First-principles data

Formula; Symmetry; Case; Method; Remark; Top optical phonon [cm⁻¹]; lab value
CuV5; P4/mmm; -; BEEF-vdW; without LO-TO splitting; 278; -
Heusler InNi2U; -; (001) plane strained biaxially by +3.6%, remaining dimensions unchanged; DFT (r2SCAN); without LO-TO splitting; 149; -
Sn2Zn4La3; C2/m; -; PET-OMat-S (machine-learned potential); without LO-TO splitting; 178; -
cinnabar-type HgSe; P3221; at 0.5 GPa; r2SCAN+D3(BJ); without LO-TO splitting; 220; HgSe (F-43m) at ambient pressure: highest zone-centre phonon = 133 cm⁻¹ (90 K, Raman scattering)
CrTa2; I4/mmm; -; hybrid DFT (HSE06); without LO-TO splitting; 267; -
Ba2SnAsBi; Cmc2_1; -; MACE-MPA-0 (machine-learned potential); without LO-TO splitting; 145; -
PtWGe; Pnma; -; DFT (PBEsol); without LO-TO splitting; 271; -
Ni3Fe8Mn; Pmmm; -; DFT (PBEsol); without LO-TO splitting; 314; -